Calculated properties

PBEsol (partly with r²SCAN force constants) + T-matrix and Boltzmann transport predicts that B on Si's site in diamond cubic Si [Fd-3m] (charge -1, no free-carrier scattering) (remark: the same calculation in r2SCAN missed its lab check on dopants that give free carriers) has a lattice thermal conductivity at 300 K (1e17 defects/cm³) of 131 W/(m K), a lattice thermal conductivity at 300 K (1e18 defects/cm³) of 131 W/(m K), a lattice thermal conductivity at 300 K (1e19 defects/cm³) of 127 W/(m K), a lattice thermal conductivity at 300 K (1e20 defects/cm³) of 107 W/(m K) and a lattice thermal conductivity at 300 K (1e21 defects/cm³) of 63.5 W/(m K). HSE06 (partly with r²SCAN force constants) + T-matrix and Boltzmann transport gives Sr on Ga's site in wurtzite GaN [P63mc] (charge -1, no free-carrier scattering, 1e20 defects/cm³, averaged over directions) (remark: the same calculation in r2SCAN missed its lab check on dopants that give free carriers; from a small supercell, whose images affect the defect strongly) a lattice thermal conductivity at 300 K (with only the defect's mass change) of 217 W/(m K). r²SCAN + T-matrix and Boltzmann transport predicts that vanadium replacing aluminum in AlN (aluminium nitride) (neutral charge state, spin moment 2 μB, defect density 1×10²⁰ cm⁻³, orientationally averaged) (remark: this method missed its lab check; leaves out scattering by the defect's spin or reorientation) has a lattice thermal conductivity at 300 K (with only the defect's mass change) of 246 W/(m K) and a lattice thermal conductivity at 300 K (with only the defect's force-constant change) of 251 W/(m K). r²SCAN + T-matrix and Boltzmann transport predicts that niobium replacing indium in InP (indium monophosphide) (q = +2, n_def = 1 × 10²⁰ cm⁻³, no scattering by free carriers) (remark: this method missed its lab check on dopants that give free carriers; the defect's scattering is probably a little low) has a lattice thermal conductivity at 300 K (free paths limited by boundaries to 20 nm) of 3.58 W/(m K), a lattice thermal conductivity at 300 K (free paths limited by boundaries to 100 nm) of 7.62 W/(m K) and a lattice thermal conductivity at 300 K (free paths limited by boundaries to 1000 nm) of 14.8 W/(m K). r²SCAN + T-matrix and Boltzmann transport predicts that vanadium replacing silicon in 3C-carborundum (q = +1, n_def = 1 × 10²⁰ cm⁻³, no scattering by free carriers) (remark: this method missed its lab check on dopants that give free carriers; the defect's scattering is probably a little low; may not be converged in the phonon mesh) has a lattice thermal conductivity at 300 K (with only the defect's force-constant change) of 373 W/(m K). r²SCAN + T-matrix and Boltzmann transport gives niobium replacing indium in ZnInGaO₄ (IGZO) [R3m, #160] (orientationally averaged, ordered configuration, 1×10²⁰ cm⁻³ defects in the +2 charge state, without scattering by free carriers) (remark: this method missed its lab check on dopants that give free carriers; the defect's scattering is probably a little low; the change in the bonds probably reaches beyond the atoms calculated; the real, disordered material conducts heat much less well) a lattice thermal conductivity at 300 K (free paths limited by boundaries to 20 nm) of 4.99 W/(m K), a lattice thermal conductivity at 300 K (free paths limited by boundaries to 100 nm) of 8.42 W/(m K) and a lattice thermal conductivity at 300 K (free paths limited by boundaries to 1000 nm) of 14.0 W/(m K). HSE06 (partly with r²SCAN force constants) + T-matrix and Boltzmann transport gives substitutional nickel in C (carbon) [Fd-3m, #227] (charge state -1, 3 unpaired electrons, free-carrier scattering neglected, defect concentration 1 × 10²⁰ cm⁻³) (remark: the same calculation in r2SCAN missed its lab check on dopants that give free carriers; leaves out scattering by the defect's spin or reorientation; from a small supercell, whose images affect the defect strongly) a lattice thermal conductivity at 300 K (free paths limited by boundaries to 20 nm) of 64.4 W/(m K), a lattice thermal conductivity at 300 K (free paths limited by boundaries to 100 nm) of 176 W/(m K) and a lattice thermal conductivity at 300 K (free paths limited by boundaries to 1000 nm) of 344 W/(m K). HSE06 (partly with r²SCAN force constants) + T-matrix and Boltzmann transport predicts that arsenic replacing nitrogen in zinc blende boron nitride (q = +2, n_def = 1 × 10²⁰ cm⁻³, no scattering by free carriers) (remark: the same calculation in r2SCAN missed its lab check on dopants that give free carriers; the defect's scattering is probably a little low; rough, as its electronic state depends on the k-points; the force constants are rough) has a lattice thermal conductivity at 300 K (free paths limited by boundaries to 20 nm) of 50.2 W/(m K), a lattice thermal conductivity at 300 K (free paths limited by boundaries to 100 nm) of 104 W/(m K) and a lattice thermal conductivity at 300 K (free paths limited by boundaries to 1000 nm) of 161 W/(m K). r²SCAN + T-matrix and Boltzmann transport predicts that Bi on Zn's site in wurtzite ZnO [P63mc] (charge +1, no free-carrier scattering, 1e20 defects/cm³, averaged over directions) (remark: this method missed its lab check on dopants that give free carriers; the defect's scattering is probably a little low) has a lattice thermal conductivity at 300 K (free paths limited by boundaries to 20 nm) of 8.82 W/(m K), a lattice thermal conductivity at 300 K (free paths limited by boundaries to 100 nm) of 14.5 W/(m K) and a lattice thermal conductivity at 300 K (free paths limited by boundaries to 1000 nm) of 19.1 W/(m K). HSE06 (partly with r²SCAN force constants) + T-matrix and Boltzmann transport predicts that strontium replacing gallium in GaAs (gallium monoarsenide) (charge state -1, off-center Sr, free-carrier scattering neglected, defect concentration 1×10²⁰ cm⁻³) (remark: the same calculation in r2SCAN missed its lab check on dopants that give free carriers; the defect's scattering is probably a little low; from a small supercell, whose images affect the defect strongly) has a lattice thermal conductivity at 300 K (with only the defect's force-constant change) of 18.1 W/(m K). HSE06 (partly with r²SCAN force constants) + T-matrix and Boltzmann transport predicts that boron replacing indium in InAs (indium monoarsenide) (charge q = 0, n_def = 1×10²⁰ cm⁻³) (remark: the same calculation in r2SCAN missed its lab check) has a lattice thermal conductivity at 300 K (with only the defect's mass change) of 21.1 W/(m K) and a lattice thermal conductivity at 300 K (with only the defect's force-constant change) of 19.3 W/(m K). HSE06 (partly with r²SCAN force constants) + T-matrix and Boltzmann transport gives F on O's site in bixbyite In2O3 [Ia-3] (charge +1, no free-carrier scattering, 1e20 defects/cm³) (remark: the same calculation in r2SCAN missed its lab check on dopants that give free carriers; the defect's scattering is probably a little low; the change in the bonds probably reaches beyond the atoms calculated) a lattice thermal conductivity at 300 K (free paths limited by boundaries to 20 nm) of 3.69 W/(m K), a lattice thermal conductivity at 300 K (free paths limited by boundaries to 100 nm) of 6.07 W/(m K) and a lattice thermal conductivity at 300 K (free paths limited by boundaries to 1000 nm) of 10.1 W/(m K). r²SCAN + T-matrix and Boltzmann transport gives gallium replacing aluminum in alpha-aluminum(III) oxide [R-3c, #167] (direction-averaged value for charge-neutral defects) (remark: this method missed its lab check) a lattice thermal conductivity at 300 K (1e17 defects/cm³) of 39.5 W/(m K), a lattice thermal conductivity at 300 K (1e18 defects/cm³) of 39.4 W/(m K), a lattice thermal conductivity at 300 K (1e19 defects/cm³) of 38.7 W/(m K), a lattice thermal conductivity at 300 K (1e20 defects/cm³) of 33.8 W/(m K) and a lattice thermal conductivity at 300 K (1e21 defects/cm³) of 21.6 W/(m K). HSE06 (partly with r²SCAN force constants) + T-matrix and Boltzmann transport predicts that aluminum replacing magnesium in MgO (magnesium monoxide) (+1 charge state, excluding phonon scattering by free carriers) (remark: the same calculation in r2SCAN missed its lab check on dopants that give free carriers; the defect's scattering is probably a little low) has a lattice thermal conductivity at 300 K (1e17 defects/cm³) of 54.9 W/(m K), a lattice thermal conductivity at 300 K (1e18 defects/cm³) of 54.8 W/(m K), a lattice thermal conductivity at 300 K (1e19 defects/cm³) of 54.3 W/(m K), a lattice thermal conductivity at 300 K (1e20 defects/cm³) of 50.3 W/(m K) and a lattice thermal conductivity at 300 K (1e21 defects/cm³) of 35.5 W/(m K). PBEsol (partly with r²SCAN force constants) + T-matrix and Boltzmann transport gives interstitial iron in beta-gallium sesquioxide [C2/m, #12] (isotropic average, +1 charge state, 3 unpaired spins, electron-phonon scattering not included) (remark: the same calculation in r2SCAN missed its lab check on dopants that give free carriers; the defect's scattering is probably a little low; leaves out scattering by the defect's spin or reorientation; rough, as an atom is too loosely held to be harmonic) a lattice thermal conductivity at 300 K (1e17 defects/cm³) of 17.0 W/(m K), a lattice thermal conductivity at 300 K (1e18 defects/cm³) of 16.9 W/(m K), a lattice thermal conductivity at 300 K (1e19 defects/cm³) of 16.2 W/(m K), a lattice thermal conductivity at 300 K (1e20 defects/cm³) of 12.8 W/(m K) and a lattice thermal conductivity at 300 K (1e21 defects/cm³) of 6.05 W/(m K). HSE06 (partly with r²SCAN force constants) + T-matrix and Boltzmann transport predicts that C on Sb's site in AlSb [F-43m] (charge -1, no free-carrier scattering, 1e20 defects/cm³) (remark: the same calculation in r2SCAN missed its lab check on dopants that give free carriers) has a lattice thermal conductivity at 300 K (with only the defect's mass change) of 33.9 W/(m K). PBEsol (partly with r²SCAN force constants) + T-matrix and Boltzmann transport gives Mg on Ge's site in diamond-cubic Ge [Fd-3m] (charge -2, no free-carrier scattering, 1e20 defects/cm³) (remark: the same calculation in r2SCAN missed its lab check on dopants that give free carriers; the host's gap nearly or wholly closes in this functional; sensitive to a small gap between the defect's levels) a lattice thermal conductivity at 300 K (with only the defect's mass change) of 45.5 W/(m K) and a lattice thermal conductivity at 300 K (with only the defect's force-constant change) of 27.9 W/(m K). r²SCAN + Boltzmann transport (3- and 4-phonon and isotope scattering) gives monoclinic zirconium(IV) oxide [P2₁/c, #14] (lattice constants ordered as a < b < c) (remark: not checked against measurements; the host's anharmonic force constants fit less well than usual) a lattice thermal conductivity at 300 K (along a) of 10.6 W/(m K), a lattice thermal conductivity at 300 K (along b) of 12.4 W/(m K) and a lattice thermal conductivity at 300 K (perpendicular to a and b) of 9.39 W/(m K). Measurements on it find a thermal conductivity of 7.1 W/(m K) (monoclinic, ceramic, 298 K). PBEsol (partly with r²SCAN force constants) + T-matrix and Boltzmann transport gives nickel replacing boron in cubic boron monoarsenide [F-43m, #216] (defect charge -1, spin moment 2 μB, phonon-electron scattering not included) (remark: the same calculation in r2SCAN missed its lab check on dopants that give free carriers; leaves out scattering by the defect's spin or reorientation; from a small supercell, whose images affect the defect strongly; sensitive to a small gap between the defect's levels) a lattice thermal conductivity at 300 K (1e17 defects/cm³) of 1220 W/(m K), a lattice thermal conductivity at 300 K (1e18 defects/cm³) of 1010 W/(m K), a lattice thermal conductivity at 300 K (1e19 defects/cm³) of 429 W/(m K) and a lattice thermal conductivity at 300 K (1e20 defects/cm³) of 89.3 W/(m K). r²SCAN + T-matrix and Boltzmann transport gives interstitial Si in zinc-blende BP [F-43m] (charge +2, no free-carrier scattering, 1e20 defects/cm³) (remark: this method missed its lab check on dopants that give free carriers) a lattice thermal conductivity at 300 K (with only the defect's force-constant change, as if it had no mass) of 233 W/(m K). r²SCAN + T-matrix and Boltzmann transport gives Pt on Ge's site in zinc-blende GeSi [F-43m] (ordered model, neutral, 1e20 defects/cm³) (remark: this method missed its lab check; rough, as its electronic state depends on the k-points; the real, disordered material conducts heat much less well; rough, as an atom is too loosely held to be harmonic) a lattice thermal conductivity at 300 K (free paths limited by boundaries to 20 nm) of 6.95 W/(m K), a lattice thermal conductivity at 300 K (free paths limited by boundaries to 100 nm) of 12.4 W/(m K) and a lattice thermal conductivity at 300 K (free paths limited by boundaries to 1000 nm) of 16.2 W/(m K). r²SCAN + T-matrix and Boltzmann transport predicts that interstitial Zn in zinc-blende AlAs [F-43m] (charge +2, no free-carrier scattering) (remark: this method missed its lab check on dopants that give free carriers; the defect's scattering is probably a little low) has a lattice thermal conductivity at 300 K (1e17 defects/cm³) of 100 W/(m K), a lattice thermal conductivity at 300 K (1e18 defects/cm³) of 97.3 W/(m K), a lattice thermal conductivity at 300 K (1e19 defects/cm³) of 78.1 W/(m K), a lattice thermal conductivity at 300 K (1e20 defects/cm³) of 37.8 W/(m K) and a lattice thermal conductivity at 300 K (1e21 defects/cm³) of 14.8 W/(m K). HSE06 (partly with r²SCAN force constants) + T-matrix and Boltzmann transport predicts that iron replacing hafnium in monoclinic hafnium(IV) oxide [P2₁/c, #14] (q = -1, S = 5/2, n_def = 1×10²⁰ cm⁻³, without phonon–carrier scattering, orientational average) (remark: the same calculation in r2SCAN missed its lab check on dopants that give free carriers; the defect's scattering is probably a little low; leaves out scattering by the defect's spin or reorientation; the host's anharmonic force constants fit less well than usual) has a lattice thermal conductivity at 300 K (with only the defect's force-constant change) of 10.5 W/(m K). r²SCAN + Boltzmann transport (3- and 4-phonon and isotope scattering) gives rutile tin(IV) oxide (remark: not checked against measurements) a lattice thermal conductivity at 300 K (perpendicular to c) of 40.7 W/(m K) and a lattice thermal conductivity at 300 K (along c) of 60.0 W/(m K). As measured, it has a thermal conductivity of 98 W/(m K) (along c, 300 K).